Simulation summary

With GGA-PBEsol, we obtain for Mg14CdZnO16 in P4/mmm (temperature: 300, grain: 20) a lattice thermal conductivity along c at 300 K by the Boltzmann equation in PBEsol of 14.63 W/(m K).
With r²SCAN, we obtain for the (111) surface of Sr2CuGa3 in Fmmm a surface energy of 0.7 J/m².
With r2SCAN, for the best-conducting or the mean polarisation, we obtain for Mg2IrAl in P63/mmc (remark: above a zero of ε1 at 1.89 eV that is too damped to count) an energy of the lowest plasmon for the best-conducting or the mean polarisation of 4.17 eV.
In experiments on SrSnO3 (Pnma), the thermal conductivity is 4.5 W/(m K) (polycrystal, 295 K). With r²SCAN, we obtain for orthorhombic perovskite strontium stannate in Pnma, no. 62 a lattice thermal conductivity along a at 300 K by the Boltzmann equation in r2SCAN of 5.01 W/(m K), a lattice thermal conductivity along b at 300 K by the Boltzmann equation in r2SCAN of 5.02 W/(m K), a lattice thermal conductivity along c at 300 K by the Boltzmann equation in r2SCAN of 4.84 W/(m K), a free path beyond which half of the heat is carried at 300 K by the Boltzmann equation in r2SCAN of 29.0 nm, a mean lattice thermal conductivity with one isotope of each element at 300 K by the Boltzmann equation in r2SCAN of 4.99 W/(m K) and a share of the heat-carrying phonons' scattering that is by four-phonon collisions at 300 K by the Boltzmann equation in r2SCAN of 10.0 %.
With r²SCAN, we obtain for Fe2Ir in Cmcm, no. 63 a net magnetic moment of 2.3 μB per atom.
Calculations on CuGeAsS in Pca21, no. 29 with r2SCAN+rVV10 yield a shear modulus of 39 GPa and a Young's modulus of 102 GPa.
With GGA-PBEsol, we obtain for Hf2AlN MAX phase in P63/mmc a volume of 15 Å³ per atom.
With r²SCAN, we obtain for Zr3NiO in Cmcm a volume of 16 Å³ per atom.